Calculated properties

Crystal  Space group  System  Theory  Remark  Result  experiment
beta-Si3N4  P63/m  -  PBE0@PBE  -  calculated band gap Eg 6.5 eV  Si3N4 (Fd-3m): band gap 4.85 eV (powder, soft X-ray emission and absorption)
MnP-type NiGe  -  (100) facet, 8.1 Å film  LDA  -  WF 4.6 eV  -
tetragonal TlInSe2  I4/mcm  -  PW91  -  calculated band gap Eg 0.5 eV  band gap 1.21 eV (single crystal, indirect)
K4Na4SiGe3As8  C2  -  LDA  -  average electron effective mass 0.13 m0  -
In6N5P  P3m1, trigonal  substitutional Sn impurity at the In site (Sn_{In}) (site 1 of 6), 5.56% Sn  GGA-PBEsol  -  a-axis length 3.629 angstrom; c 17.84 angstrom; mean distance between the dopant and the closest atom 2.123 angstrom; atomic volume change ΔΩ/Ω0 0.450 %  -
wurtzite ZnSe  P63mc, hexagonal  (10-10) facet, 10.4 Å film  r²SCAN  -  average nearest-neighbor distance 2.398 angstrom; extent of the slab's atomic coordinates along the surface normal 8.482 angstrom; separation of the closest pair of atoms 2.329 angstrom  -
NaH  Fm-3m, cubic  (110) facet, 6.8 Å film  PBE0@PBE  -  calculated smallest direct gap 5.133 eV  -
ordered In0.25Ga0.5Al0.25P  Amm2, orthorhombic  -  SCAN  doubtful: it includes the strain energy of another functional's geometry  formation energy from the elements -0.5 eV atom⁻¹  -